Cd2PbSeTe2 [Cm], +1.5% [010] uniaxial strain; LDA; volume 34 Å³ per atom
AlInB2P4 [Pmm2]; HLE17; theoretical band gap 1.2 eV
HfAg2Rb2S4 [C222]; PBEsol; transverse speed of sound in a polycrystal 1.641 km/s; elastic Debye temperature 183.1 K
PbGe3Sn2S2Se4 [Amm2]; PBEsol (remark: doubtful: the cell and its end members may not have kept one structure); energy of mixing from Pb2SnSSe2 and Ge2SnSSe2 in the I4mm structure 7.128 meV/atom
CsRbCa2As2 [P4mm]; r2SCAN; density 3.432 g/cm³; mean distance to the nearest neighbour 3.190 Å; lattice constant a 5.166 Å; lattice constant c 8.128 Å; mean distance from the As site to its 4 nearest neighbours 2.968 Å
zinc-blende BP [F-43m], -3% biaxial strain in the (110) plane; HSE06; theoretical band gap 1.5 eV [observed: unstrained BP (F-43m): band gap 2.0 eV (300 K)]
PtZnLa2O6 [R-3]; PET-OMat-S (machine-learned potential); shear modulus (Hill average) 46.60 GPa; Young's modulus (Hill average) 126.6 GPa; elastic constant C11 225.2 GPa; elastic constant C12 146.4 GPa; elastic constant C13 103.0 GPa; elastic constant C33 196.5 GPa
CdBa2F6 [P-3m1]; r2SCAN; density 5.824 g/cm³; mean distance to the nearest neighbour 2.316 Å; lattice constant a 6.160 Å; lattice constant c 4.347 Å; mean distance from the Cd site to its 6 nearest neighbours 2.212 Å
VAg2PO6 [C2/m], under biaxial strain of +2% in the (010) plane; r2SCAN; lattice constant a 12.58 Å; lattice constant b 6.190 Å; lattice constant c 6.459 Å; density 5.198 g/cm³; mean distance to the nearest neighbour 1.716 Å; shortest distance from V to its first shell of neighbours 1.625 Å [observed: VAg2PO6 (C2/m): a = 12.431, b = 6.298, c = 6.3 Å (single crystal, single-crystal X-ray diffraction, on the paper's own axes)]
AlPd8 [I4/mmm]; optB88-vdW; density of states within about 0.2 eV of the Fermi level 1.083 states/eV per atom
BiGaAlAs3 [C2221]; PBEsol; density of states within about 0.4 eV of the Fermi level 0.228 states/eV per atom
Zn2CdMg2O5 [R-3m]; r2SCAN; lattice constant a 3.059 Å; lattice constant c 37.83 Å; density 6.040 g/cm³; mean distance to the nearest neighbour 2.145 Å; shortest distance from O to its first shell of neighbours 2.107 Å; longest distance from O to its first shell of neighbours 2.330 Å